PET-MAD-S 1.6 (machine-learned potential) gives Rb2AgIrCl6 [I4/m, no. 87] a volume of 25.8 Å³/atom.
rev-vdW-DF2 predicts that YNbO4 [P2/c, no. 13] (at 7.5 GPa) has a volume of 11.8 Å³/atom. When YNbO4 (C2/c) at ambient pressure is measured, the volume is 12.36 Å³/atom (diffraction).
DFT-LDA predicts that RbAg3TeSe [P3m1, no. 156] has a volume of 29.7 Å³/atom.
r2SCAN+SOC gives HfPdNiAl [P63mc, no. 186] a volume of 15.5 Å³/atom.